## NiPtF6 in R-3
r2SCAN+U results
volume: 12.0 Å³/atom
expt.: volume 12.00 Å³/atom (diffraction)

## Rb2TiTe3 in Cmcm
GGA-PBE results
volume: 41.0 Å³/atom

## CaGe2Cl4 in #166
HSEsol results
volume: 30.2 Å³/atom

## TbH3 in #225
GGA-PBE results
volume: 8.8 Å³/atom